Calculated properties

At the r²SCAN level, Hf8C5 (space group R-3m) shows a magnetic moment of 0.0 μB per atom. According to HSE06, PdSr2O3 (space group Immm) has a calculated least direct gap of 2.29 eV. At the r²SCAN level, La2Pt2Bi (space group P4/mbm) shows a volume of 26 Å³ per atom. At the r²SCAN level, Cu4Pd (space group P42/m) shows a volume of 12 Å³ per atom. When it is measured, the volume is 12.44 Å³/atom (diffraction). According to r²SCAN, Al12Mg16U (space group I-43m) has a density of 2.74 g/cm³, an energy above competing phases of 10 meV/atom, a cohesive energy of 2.66 eV/atom and a states at Fermi level of 0.39 per eV per atom. At the r²SCAN+rVV10 level, the ZnCdMg2O4 (110) surface (space group I-42m) shows a semilocal electron affinity of 4.07 eV and a semilocal ionisation energy of 5.94 eV. According to r²SCAN+rVV10, the point defect V_Te (q = 0) in GaCuTeSe (space group I212121) has a change of the net moment by a vacancy of 0.00 μB. According to HSE06, InCuSeS (space group I212121) has a calculated band gap of 1.0 eV. Measurements on InCuSeS (alloy, I-42d) find a band gap of 1.2 eV. At the r²SCAN level, the InRhMg3 (011) surface (space group Cmcm) shows a work function of 3.4 eV. At the r²SCAN+rVV10 level, Ga3Co2Lu3 (space group Cmcm) shows a largest atomic moment of 1.26 μB, a magnetisation of 0.00 T, a size of the spin polarisation at Fermi level of 0.00 % and a lead of parallel spins over the best other order of -30 meV per magnetic atom. According to r²SCAN, the point defect Cl_i in trinickel boride (space group Pnma) has a change of the cell's net moment with one Cl atom added of 0.00 μB. According to r²SCAN+rVV10, the (10-11) surface of Be (space group P63/mmc) has a work function of 5.1 eV. In experiments on Be (P63/mmc), the work function is 4.98 eV (thermionic).